Calculated properties

| formula | space group | theory | result | measured |
|---|---|---|---|---|
| orthorhombic AlSi<sub>3</sub>C<sub>3</sub>N | Pmn2<sub>1</sub> | HSE06 | calculated least direct gap 4.10 eV; density 3.24 g/cm³; energy above competing phases 125 meV/atom | - |
| r-BN | R3m | optB86b-vdW | calculated least direct gap 4.69 eV | BN (hexagonal (h-BN), P63/mmc): smallest direct gap = 6.4 eV (film, 300 K, photocurrent spectroscopy) |